| formula | symmetry | system | functional | remark | result | experiment |
|---|---|---|---|---|---|---|
| As5 Ga4 In2 Sb1 | Pm | neutral As vacancy (V_As) (site 4 of 5), 48-atom supercell | SCAN+rVV10 | - | calculated energy gap between occupied and unoccupied states 0.000 eV | - |
| TiSnS3Se | P3m1 | neutral Ti vacancy (next to 3 S and 3 Se), 36-atom cell, from the pure elements | rev-vdW-DF2 | - | formation energy E_f 5.1 eV | - |
| Al3 Pt4 Sc1(11-20) surface | R-3m | film thickness 6.4 Å | HSE06 | - | work function 4.5 eV | - |
| Y3Zr2N4 | P-3m1 | - | r2SCAN | - | mean density of states in a window of roughly ±0.4 eV centred on EF 0.381 states/eV per atom | - |
| Cr3AgO8 | P-1 | neutral Cr vacancy (6-fold site), 36-atom cell | PBEsol | doubtful: it relaxed to a cell whose proportions differ from the given one's by over 8% | calculated energy gap between occupied and unoccupied states 0.000 eV | - |
| Mn3 N1 Sn1 | Cmcm | - | PBEsol | - | mean density of states in a window of roughly ±0.4 eV centred on EF 0.899 states/eV per atom; near-EF spin polarization -23.94 %; largest atomic spin magnetic moment 2.302 μ_B | Mn3 N1 Sn1 (Pm-3m): ordered moment = 2.5 μB (powder, for Mn, 250 K, neutron diffraction) |
| Hf3CoGa3 | C2/m | (001) surface, 12.4 Å film | HSE06 | - | work function 4.1 eV | - |
| MnPdAl2 | P4/mmm | (110) surface, 4.0 Å film | PBEsol | - | surface energy per unit area 1.8 J m⁻² | - |